{"formula": "CaFeS2O8", "sg": "C2/m", "xc": "DFT-PBEsol", "magnetic moment per atom [μ_B/atom]": 0.33}
{"formula": "L21 MnFe2Si", "case": "(110) plane strained biaxially by +1.6%, remaining dimensions unchanged", "xc": "MVS", "magnetic moment per atom [μ_B/atom]": 1.75, "experiment": "unstrained MnFe2Si (Fm-3m): saturation moment per atom 0.65 μB (magnetization)"}